Computed values

SnZrBa2O6 in No. 123 by PBEsol → shear modulus (Hill average) 96.84 GPa, Young's modulus (Hill average) 241.2 GPa, elastic constant C11 287.4 GPa, elastic constant C12 103.8 GPa, elastic constant C13 85.65 GPa
Al2NP in No. 160 by PBEsol (remark: without LO-TO splitting) → highest zone-center phonon frequency 639 cm-1
Hf3ReS4Se4 in P3m1, at 4 GPa by LDA → net magnetic moment 0.00 μB/atom
GeSi2O6 in C222, -1.2% biaxial strain in the (001) plane by PBEsol → volume 14.5 Å³/atom
MgO in Fm-3m by HSE06@PBE → computed smallest direct gap 6.631 eV; vs experiment: band gap 7.8 eV (magnesia)
InMnSrF7 in No. 15 by r²SCAN → net magnetic moment 0.00 μB/atom
LaNbO4 in I41/a, at 3 GPa by r2SCANh → computed smallest direct gap 5.591 eV; vs experiment: LaNbO4 (C2/c): optical gap 4.35 eV (from a fit that allows for excitons, at an unstated temperature, by diffuse reflectance, on a powder)
Ni8CP in P4/mmm by PBEsol → net magnetic moment 0.18 μB/atom